Computed values

Calculations on Cd3ZnTe2Se2 in Amm2 (-3.6% uniaxial strain along [001]) with HSE06@PBE yield a calculated band gap of 1.25 eV.

Calculations on B6NP5 in Cm (+3% shear strain between [100] and [010]) with PBEsol yield a direction-averaged hole mass mh (harmonic mean) of 0.313 m0, a total energy per atom referenced to zero strain of 5.426 meV per atom and a σ_shear of 5.521 GPa.

Calculations on Bi2Mg2Sr in P-3m1 (-1.2% uniaxial strain along [11-20]) with PBEsol yield a total energy per atom referenced to zero strain of 0.877 meV per atom and a σ_uniaxial (tensile > 0) of -0.690 GPa.

Calculations on rocksalt hafnium nitride in Fm-3m with PBE+SOC yield a density of electronic states g(E) within roughly 0.2 eV on either side of the Fermi level of 0.306 states/eV per atom and a Fermi-surface average of vF of 10.58 10⁵ m/s.

With SevenNet-l3i5 (machine-learned potential), we obtain for cubic Cl3KPb a shear modulus (VRH average) of 8.48 GPa, a Young's modulus E in the Hill approximation of 22.40 GPa, an elastic stiffness c11 of 48.74 GPa, an elastic stiffness c12 of 7.02 GPa, an elastic stiffness c44 of 4.16 GPa and a ν (Hill average) of 0.322.

Calculations on HgPbSeTe in P4/mmm with SCAN yield a density of electronic states g(E) within roughly 0.2 eV on either side of the Fermi level of 0.272 states/eV per atom and a Fermi-surface average of vF of 6.832 10⁵ m/s.

With PET-OMat-S (machine-learned potential), we obtain for Cl2NaTl in P4/mmm (remark: doubtful: the cell is unstable against strain in DFT) an elastic stiffness c11 of 51.03 GPa, an elastic stiffness c12 of 5.62 GPa, an elastic stiffness c13 of 10.89 GPa, an elastic stiffness c33 of 59.38 GPa and an elastic stiffness c44 of -22.11 GPa.

With PBEsol, we obtain for Cd2MgO4Zn in Amm2 (-2.4% biaxial strain in the (001) plane) a calculated band gap of 0.31 eV.

With PBE+U, we obtain for RuIr2NbO8 in Cmm2 a density of electronic states g(E) within roughly 0.4 eV on either side of the Fermi level of 0.439 states/eV per atom, a spin polarization ratio near the Fermi energy of -3.42 % and a maximum local spin moment of 0.429 μB.

With r2SCAN, we obtain for LaSi2Zn3 in P6/mmm (started as P6/mmm) a length of lattice vector a of 5.625 angstrom, a cell parameter along the c axis of 3.969 angstrom, a crystal density of 5.974 g/cm3, a nearest-neighbor distance averaged over all atoms of 2.678 angstrom and a shortest Zn nearest-neighbor distance of 2.564 angstrom.

Calculations on Ge3Se4Sn in Pm (-1.5% biaxial strain in the (001) plane) with LDA yield a total energy per atom referenced to zero strain of 3.584 meV per atom and a mean biaxial stress (tension positive) of -1.640 GPa.

Calculations on AsNbPTa in Imm2 (+2% biaxial strain in the (001) plane) with WC yield a density of electronic states g(E) within roughly 0.2 eV on either side of the Fermi level of 0.176 states/eV per atom.

Calculations on AlAs2Ga in Pmn21 with PBE yield a V/N of 23.8 Å³ per atom.

With SCAN, we obtain for CuF4Na2 in P21/c (+2% uniaxial strain along [010]) a maximum local spin moment of 0.776 μB.

Calculations on Li2NbO6Ta in C2 (-2.25% biaxial strain in the (001) plane, other dimensions held) with HSE06@PBE yield a calculated band gap of 5.48 eV.

With vdW-DF-cx, we obtain for GeSe4Sn in P2/m (-1.5% biaxial strain in the (100) plane) (remark: doubtful) a density of electronic states g(E) within roughly 0.2 eV on either side of the Fermi level of 0.163 states/eV per atom.

Calculations on GaP in P63/mmc with r2SCAN+rVV10 (remark: without LO-TO splitting) yield an ω_max(Γ) of 458 cm⁻¹. Experiment gives GaP (zincblende, F-43m) a highest zone-centre phonon of 365 cm⁻¹ (quoted experimental phonon frequency).

With HSE06, we obtain for portlandite CaH2O2 (+3% biaxial strain in the (0001) plane) a calculated band gap of 5.68 eV.

Calculations on NiRuSi2V2 in R3m with PBEsol yield a V/N of 14.5 Å³ per atom.

With rev-vdW-DF2, we obtain for B6N5P in R32 (at 4 GPa) a (V − V0)/V0 of -8.710 %.

With HSE06, we obtain for O12Sr4Ti3Zr in Pmmm a calculated minimum direct band gap of 3.636 eV.

Calculations on NbRu4Ta3 in Pmmm (at 3 GPa) with r2SCAN yield a V/N of 15.7 Å³ per atom.

Calculations on Ag3Au3Sn2 in Pm with PBEsol yield a V/N of 18.8 Å³ per atom.

Calculations on MoN2Nb in P-3m1 (P-3m1 order with 25% unlike pairs) with PBE yield a length of lattice vector a of 2.896 angstrom, a cell parameter along the c axis of 5.758 angstrom, a crystal density of 8.610 g/cm3 and a nearest-neighbor distance averaged over all atoms of 2.197 angstrom.

Calculations on Mo3S8Ta in P-6m2 with GFN1-xTB (tight binding) yield a V/N of 17.6 Å³ per atom.

Calculations on AlAs8B7 in Fmm2 with PBE+D3(BJ) yield a V/N of 18.4 Å³ per atom.

With PBEsol, we obtain for FeMnNi9Pd in P4mm a V/N of 11.0 Å³ per atom.

With PBEsol, we obtain for CMg3Te in Pm-3m (-2.4% biaxial strain in the (001) plane) a V/N of 17.2 Å³ per atom.

Calculations on CoMnV2O7 in C2 with PBEsol yield a formation energy of -1.93 eV atom⁻¹.

Calculations on Ag7In3 in P3m1 (-2.25% biaxial strain in the (0001) plane, other dimensions held) with PBE+D3(BJ)+SOC yield a density of electronic states g(E) within roughly 0.2 eV on either side of the Fermi level of 0.321 states/eV per atom.

With rev-vdW-DF2, we obtain for Hf3S8Zr in P-3m1 a CBM effective mass of 0.69 m0.

With SevenNet-0 (machine-learned potential), we obtain for WMoN2 in Pmm2 (+1.5% uniaxial strain along [100]) a total energy per atom referenced to zero strain of 1.968 meV per atom and a σ_uniaxial (tensile > 0) of 3.847 GPa.